zinc-blende ZnS (space group F-43m), -2.4% strain applied along the [111] axis by PET-OMAD-S (machine-learned potential) => volume 19.0 Å³/atom [experimental value: unstrained ZnS (F-43m): volume 20.51 Å³/atom (diffraction)]
AlLaGe (space group I4_1md), (001) biaxial strain, ε_∥ = +3.6%, ε_⊥ = 0 by PET-OMAD-S (machine-learned potential) => energy relative to the unstrained cell 25.74 meV/atom, mean in-plane stress, positive in tension 4.631 GPa
CdTe, biaxial ε_∥ = +1.5%, (001) plane by Stillinger-Weber (force field) => volume 35.0 Å³/atom [experimental value: unstrained CdTe (F-43m): volume 34.01 Å³/atom (diffraction)]
CuAl2 (space group Immm) by r2SCAN => computed band gap 0.00 eV [experimental value: CuAl2 (CuAl2 type, I4/mcm): band gap 0 eV (a metal, no gap)]
c-BAs, biaxial ε_∥ = +1.2%, (111) plane by PET-OMAD-S (machine-learned potential) => energy relative to the unstrained cell 4.101 meV/atom, mean in-plane stress, positive in tension 3.892 GPa
SrCd (space group Pm-3m) by SevenNet-0 (machine-learned potential) => volume 34.0 Å³/atom [experimental value: volume 32.07 Å³/atom (diffraction)]
antifluorite Rb2Te by PBEsol => bulk modulus 13 GPa
Al2PSb (space group P3m1), pressure: 2 GPa by HSE06@PBE => computed band gap 0.96 eV
beta-SrSi2 by PET-OMAD-S (machine-learned potential) => elastic constant C44 38.56 GPa, Poisson's ratio (Hill average) 0.220, longitudinal speed of sound in a polycrystal 5.401 km/s, transverse speed of sound in a polycrystal 3.237 km/s, elastic Debye temperature 380.4 K [experimental value: SrSi2 (P4332): Debye temperature 380 K (polycrystal, from elastic constants, quoted from Hashimoto et al.)]
Zn2PbS2Se (space group I-4m2) by PBEsol => formation energy -0.53 eV/atom
ZnTe (space group F-43m) by HSE06+D3(BJ) => computed band gap 2.28 eV [experimental value: band gap 2.26 eV (298 K)]
1T-TiLiS2 by RPBE => density of states within about 0.2 eV of the Fermi level 0.568 states/eV per atom, mean Fermi velocity 3.364 10⁵ m/s
VZrC (space group R3m) by PBEsol => lowest optical phonon at the zone centre (negative if imaginary) 223.2 cm⁻¹, resistivity from phonons at 300 K (in the basal plane) 30.46 μΩ cm, resistivity from phonons at 300 K (along c) 29.47 μΩ cm, electron-phonon coupling constant λ 0.501, electrons' mean free path at 300 K 3.311 nm
CaO, -1.5% strain applied along the [001] axis by PBE => volume 14.2 Å³/atom [experimental value: unstrained CaO (Fm-3m): volume 13.92 Å³/atom (298 K, diffraction)]
C54 TiSi2, +1.5% strain applied along the [010] axis by PBEsol => volume 14.0 Å³/atom [experimental value: unstrained TiSi2 (Fddd): volume 14.14 Å³/atom (diffraction)]
NbZr2HfN4 (space group I-4m2) by r2SCAN => volume 11.6 Å³/atom
ZrMoSi2 (space group R-3m) by r2SCAN => lowest optical phonon at the zone centre (negative if imaginary) 137.5 cm⁻¹
Cu2LiSi (space group Fm-3m) by PET-OMAD-S (machine-learned potential) => bulk modulus 108 GPa
SnRhMgLi (space group F-43m) by PET-OMAD-S (machine-learned potential) => longitudinal speed of sound in a polycrystal 4.741 km/s, transverse speed of sound in a polycrystal 2.538 km/s, elastic Debye temperature 335.4 K
rock-salt YSe (space group Fm-3m) by PBEsol => highest zone-centre vibration of the computed cell 214.5 cm⁻¹, Poisson's ratio (Hill average) 0.325
InScN2 (space group R3m), pressure: 2.5 GPa by PET-MAD-S 1.6 (machine-learned potential) => volume 14.8 Å³/atom
diamond cubic Sn, (001) biaxial strain, ε_∥ = +3%, ε_⊥ = 0 by PBEsol => lowest optical phonon at the zone centre (negative if imaginary) 167.5 cm⁻¹
In2Ni (space group I4/mcm) by r2SCAN => bulk modulus 77 GPa
cubic SrF2 (space group Fm-3m), at 10 GPa by PET-OMAD-S (machine-learned potential) => volume 14.3 Å³/atom [experimental value: SrF2 (Fm-3m) at ambient pressure: volume 15.54 Å³/atom (diffraction)]